Benchmark for PbVO2(SeO3)F (Pbca)

Volume. In the lab it is 14.46 Å³/atom (293 K, diffraction). Calculations give 14.14 Å³/atom with HSE06+D3, 15.69 Å³/atom with BEEF-vdW, 14.89 Å³/atom with PBE0, 14.64 Å³/atom with PBE+D3, 15.65 Å³/atom with vdW-DF2, 14.29 Å³/atom with PBEsol, 14.1 Å³/atom with r2SCAN+rVV10, 14.75 Å³/atom with revPBE+D3, 14.48 Å³/atom with r²SCAN, 15.34 Å³/atom with PBE, 14.93 Å³/atom with HSE06, 14.5 Å³/atom with rev-vdW-DF2, 14.77 Å³/atom with AM05 and 14.73 Å³/atom with rVV10.